First-principles data

- SnTaSe₄, two-dimensional (2D) nanosheet: DFT-r2SCAN work function 5.30 eV
- calcite-type CrBO₃, antiferromagnetic order between adjacent (0001) planes: DFT-PBEsol density 4.316 g/cc, mean nearest-neighbour (NN) spacing 1.503 Å
- GaSb (#205): rev-vdW-DF2 (remark: doubtful: it includes the strain energy of another functional's geometry) relative energy vs. the P4/mmm polymorph -165.5 meV per atom
- InNi₂Sb (#51): PET-OMat-S (machine-learned potential) Voigt–Reuss–Hill shear modulus 37.68 GPa, VRH Young's modulus 100.8 GPa
- NiRuSi₂ (#4), uniaxial [010] strain of +1%: DFT-HSE06 (remark: doubtful: the gap is so narrow that the bands may be crossed or inverted) computed lowest direct bandgap 0.424 eV
- InCuPd₂ (#187), P = 4 GPa: DFT-r2SCAN mean density of states in a window of roughly ±0.2 eV centred on E_F 0.472 states/eV per atom
- GaS (#166): DFT (LDA) mean atomic volume 20.9 Å³ per atom [experimental value: GaS (P63/mmc): volume = 21.57 Å³/atom (diffraction)]
- RhPt (P4/mmm), +0.8% biaxial strain in the (110) plane: PW91 mean density of states in a window of roughly ±0.2 eV centred on E_F 1.748 states/eV per atom
- SnSi₅C₆ (#146), biaxial ε_∥ = -0.8%, (0001) plane: DFT-PBEsol lattice constant a 5.422 Å, c lattice constant 15.56 Å, density 4.164 g/cc, mean nearest-neighbour (NN) spacing 1.895 Å, shortest center-to-vertex distance in the Sn coordination polyhedron 2.104 Å, longest Sn–neighbour distance in the first coordination sphere 2.105 Å
- AlYO₃ (#221), keeping the LaAlO₃ lattice: MACE-MPA-0 (machine-learned potential) Voigt–Reuss–Hill shear modulus 104.8 GPa, VRH Young's modulus 251.4 GPa, second-order elastic constant C11 256.4 GPa, second-order elastic constant C12 80.85 GPa, second-order elastic constant C44 118.0 GPa, ν (Hill average) 0.199
- BiSbSTe₂, two-dimensional (2D) nanosheet, +4.5% in-plane biaxial strain: DFT-PBE (remark: doubtful) VBM depth below vacuum 5.41 eV
- Ta2O5 (Cmmm): DFT-r2SCAN computed bandgap energy 2.64 eV [experimental value: Ta2O5 (Amm2): band gap = 4.0 eV (powder, diffuse reflectance)]
- Sn₂CaSrO₆ (#123): DFT (LDA) (remark: doubtful) harmonic mean of the directional hole effective masses 1.008 m0
- InCu₂Ag (#6): AM05 computed bandgap energy 0.00 eV
- Cu₂SrN₂ (#10), under biaxial strain of +1.5% in the (010) plane, other dimensions fixed: r2SCAN+D3(BJ) computed bandgap energy 0.00 eV
- Ge4S2SeTe (Pm): rev-vdW-DF2 (remark: doubtful) effective mass of electrons 0.24 m0